First-principles data

Calculations on aluminium nitride in Fm-3m with LDA yield a Poisson's ratio (Hill average) of 0.164, a longitudinal speed of sound in a polycrystal of 11.92 km/s, a transverse speed of sound in a polycrystal of 7.556 km/s and an elastic Debye temperature of 1231 K. In experiments on AlN (P63mc), the Poisson's ratio is 0.25 (ceramic, hot-pressed), the longitudinal speed of sound is 11 km/s, the transverse speed of sound is 6360 m/s and the Debye temperature is 950 K.

Calculations on NbRuSb half-Heusler with PET-OMAD-S (machine-learned potential) yield a Poisson's ratio (Hill average) of 0.337, a longitudinal speed of sound in a polycrystal of 5.220 km/s, a transverse speed of sound in a polycrystal of 2.587 km/s and an elastic Debye temperature of 323.2 K.

With PBEsol, we obtain for 3C-gallium monophosphide a Poisson's ratio (Hill average) of 0.242, a Vickers hardness (empirical estimate) of 8.012 GPa, a longitudinal speed of sound in a polycrystal of 6.123 km/s, a transverse speed of sound in a polycrystal of 3.571 km/s and an elastic Debye temperature of 433.7 K. In the lab, it shows a Poisson's ratio of 0.31 (single crystal), a Vickers hardness of 940 kgf/mm² (sphalerite, 50 g load, square pyramid), a longitudinal speed of sound of 6.32 km/s (298 K), a transverse speed of sound of 3.75 km/s and a Debye temperature of 446 K (300 K).

With PET-OMAD-S (machine-learned potential), we obtain for NbFeAs in F-43m a Poisson's ratio (Hill average) of 0.301, a longitudinal speed of sound in a polycrystal of 5.862 km/s, a transverse speed of sound in a polycrystal of 3.130 km/s and an elastic Debye temperature of 421.9 K.

Calculations on rock-salt rubidium iodide in Fm-3m with LDA yield a Poisson's ratio (Hill average) of 0.314, a longitudinal speed of sound in a polycrystal of 2.421 km/s, a transverse speed of sound in a polycrystal of 1.261 km/s and an elastic Debye temperature of 118.1 K. Experiment gives it a Poisson's ratio of 0.298 (rock salt, 300 K, Hill average of measured single-crystal constants, ultrasonic pulse), a longitudinal speed of sound of 2.25 km/s (at 298 K), a transverse speed of sound of 1.198 km/s (298 K) and a Debye temperature of 103 K (from elastic constants).

Calculations on Ni3Si in Pm-3m with PBEsol yield a Poisson's ratio (Hill average) of 0.288, a longitudinal speed of sound in a polycrystal of 6.962 km/s, a transverse speed of sound in a polycrystal of 3.799 km/s and an elastic Debye temperature of 578.5 K.

With PBEsol, we obtain for caesium hexachlorogermanate in Fm-3m a Poisson's ratio (Hill average) of 0.272, a longitudinal speed of sound in a polycrystal of 2.401 km/s, a transverse speed of sound in a polycrystal of 1.343 km/s and an elastic Debye temperature of 143.9 K.

With PBEsol, we obtain for PtAl₄ in I4/mmm a Poisson's ratio (Hill average) of 0.305, a longitudinal speed of sound in a polycrystal of 5.191 km/s, a transverse speed of sound in a polycrystal of 2.748 km/s and an elastic Debye temperature of 366.9 K.

With PBE, we obtain for B1 strontium monosulfide a Poisson's ratio (Hill average) of 0.228, a longitudinal speed of sound in a polycrystal of 5.074 km/s, a transverse speed of sound in a polycrystal of 3.013 km/s and an elastic Debye temperature of 327.6 K.

Calculations on cubic calcium difluoride (16 GPa) with PBEsol yield a Poisson's ratio (Hill average) of 0.345, a longitudinal speed of sound in a polycrystal of 7.778 km/s, a transverse speed of sound in a polycrystal of 3.779 km/s and an elastic Debye temperature of 558.9 K. Measurements on CaF2 (Fm-3m) at ambient pressure find a transverse speed of sound of 3.64 km/s (isotropic average). Measurements on CaF2 (fluorite, Fm-3m) at ambient pressure find a Poisson's ratio of 0.29 (isotropic polycrystal average), a longitudinal speed of sound of 6.68 km/s and a Debye temperature of 474 K (calorimetric).

Calculations on lithium iodide in Fm-3m with PBEsol yield a Poisson's ratio (Hill average) of 0.229, a longitudinal speed of sound in a polycrystal of 3.140 km/s, a transverse speed of sound in a polycrystal of 1.862 km/s and an elastic Debye temperature of 208.1 K. As measured, LiI (Fm-3m) has a Poisson's ratio of 0.261 (rock salt, single crystal, 295 K, Hill average of single-crystal constants, ultrasonic pulse), a longitudinal speed of sound of 2.846 km/s (isotropic speed), a transverse speed of sound of 1.608 km/s (isotropic speed) and a Debye temperature of 179.8 K (rock salt, single crystal, 295 K, from elastic constants, from Hill average velocities, ultrasonic pulse).

With PBEsol, we obtain for NaCl-type barium monotelluride (2 GPa) a Poisson's ratio (Hill average) of 0.294, a longitudinal speed of sound in a polycrystal of 3.473 km/s, a transverse speed of sound in a polycrystal of 1.875 km/s and an elastic Debye temperature of 182.7 K.